AM05 predicts that orthorhombic Ba2Zn4AlGaGe2 (Amm2) (lattice fixed to that of Ba2Zn4AlGaSn2) has a DOS near EF (about ±0.2 eV) of 0.375 states/eV per atom.
PBEsol gives monoclinic Bi2TaNbO8 (C2) a V/N of 13 Å³ per atom.
r²SCAN+D3(BJ) predicts that monoclinic C3BrN (P21/m) (remark: doubtful: it relaxed to a cell whose proportions differ from the given one's by over 8%) has a V/N of 19 Å³ per atom.
r²SCAN+rVV10 gives L10 FePt (P4/mmm) (+1% uniaxial strain along [100]) a DOS near EF (about ±0.2 eV) of 0.626 states/eV per atom, an average Fermi velocity of 5.269 10⁵ m/s, a degree of spin polarisation around EF of -57.37 %, a largest atomic spin magnetic moment of 3.256 Bohr magnetons, an E_strained − E_unstrained of 1.417 meV atom⁻¹ and a longitudinal stress in uniaxial tension (+) or compression (−) of 3.222 GPa. In the lab, FePt (P4/mmm) shows an ordered moment of 2.8 μB (for Fe, by neutron diffraction, on a bulk sample).
OFR2 gives tetragonal Ta2NbRu (P4/mmm) ((100)-plane biaxial strain: -0.75%) a V/N of 16 Å³ per atom.
PBEsol gives tetragonal Ca2PdIn (P4/mmm) a wavenumber of the lowest-lying optical phonon at the Brillouin zone centre (negative if imaginary) of 69.31 cm⁻¹.
DD-r²SCANH gives tetragonal NaLiCdSnTe4 (I-4) a calculated E_gap of 2.6 eV.
r²SCAN+SOC predicts that tetragonal ordered In0.5Al0.5Bi (I-42d) has a calculated E_gap of 0.0 eV.
r2SCAN predicts that hexagonal ZrPtAl (P-62m) (remark: doubtful: it relaxed to a cell whose proportions differ from the given one's by over 8%) has a DOS near EF (about ±0.2 eV) of 0.606 states/eV per atom.
LDA predicts that tetragonal ZrGaAl2 (I4/mmm) has an enthalpy of formation of -0.5 eV/atom.
Stillinger-Weber (force field) predicts that rhombohedral ordered CdSe0.2Te0.8 (R3m) has an elastic constant C44 of 19.68 GPa, a Poisson's ratio (Voigt–Reuss–Hill average) of 0.292, a polycrystalline longitudinal sound velocity of 3.539 km/s, a vt (polycrystal) of 1.917 km/s and a θD from the mean sound velocity of 199.3 K.
r2SCAN gives Mo2Co3Ni (P-6m2) a DOS near EF (about ±0.2 eV) of 0.933 states/eV per atom, a degree of spin polarisation around EF of -34.67 % and a largest atomic spin magnetic moment of 1.662 Bohr magnetons.
HSE06+D3(BJ) predicts that trigonal Zr3SSe5 (P3m1) has a calculated E_gap of 0.7 eV.
PBE0-1/3 gives monoclinic BiAlTe3 (P21/m) (lattice fixed to that of BiSbTe3) (remark: doubtful: the k-mesh, or the interpolation on it, may be too coarse) a calculated direct band gap of 1.513 eV.
v2-sregTM gives A15 trichromium silicide ((110)-plane biaxial strain: -1.2%) a calculated E_gap of 0.0 eV. Measurements on unstrained Cr3Si (A15, Pm-3n) find a band gap of 0 eV (metallic, no gap).
MACE-MPA-0 (machine-learned potential) gives hexagonal Ni3In2Au (P6/mmm) a shear modulus (VRH average) of 39.53 GPa, a Young's modulus E in the Hill approximation of 105.1 GPa, an elastic constant C11 of 157.2 GPa, an elastic constant C12 of 89.61 GPa, an elastic constant C13 of 59.65 GPa and an elastic constant C33 of 193.7 GPa.
r2SCAN predicts that WC-type molybdenum phosphide (+1.5% equibiaxial strain in (0001), other strain components zero) has a resistivity–mean free path product in the basal plane of 13.19 10⁻¹⁶ Ω m², a product of resistivity and electron mean free path along the c direction of 9.383 10⁻¹⁶ Ω m², an E_strained − E_unstrained of 9.611 meV atom⁻¹ and a mean in-plane stress (negative in compression) of 6.823 GPa.
GW (G₀W₀@r²SCAN) gives triclinic PCl2Br (P1) a calculated direct band gap of 4.440 eV.
PBEsol+D3 gives tetragonal Rb6Au4BrCl (I4/mmm) an enthalpy of formation of -0.7 eV/atom.
PBEsol predicts that trigonal TaTi2SiC4 (P3m1) (under uniaxial strain of -2.4% in the [0001] direction, other dimensions fixed) has a wavenumber of the lowest-lying optical phonon at the Brillouin zone centre (negative if imaginary) of 77.31 cm⁻¹.
PBEsol gives rhombohedral Li4CaBi2 (R-3m) an elastic constant C13 of 10.51 GPa, an elastic constant C33 of 58.08 GPa, an elastic constant C44 of 19.62 GPa, a Poisson's ratio (Voigt–Reuss–Hill average) of 0.174, a polycrystalline longitudinal sound velocity of 3.514 km/s and a vt (polycrystal) of 2.209 km/s.
PBEsol gives tetragonal SnSi2 (I-4m2) (+2% equibiaxial strain in (001), other strain components zero) an E_strained − E_unstrained of 9.050 meV atom⁻¹ and a mean in-plane stress (negative in compression) of 2.978 GPa.
PBEsol predicts that Pb2AlNbO6 (Fm-3m) has a wavenumber of the lowest-lying optical phonon at the Brillouin zone centre (negative if imaginary) of 18.34 cm⁻¹.
HISS gives hexagonal RhZn2Al6 (P-62m) a bulk elastic modulus of 98 GPa.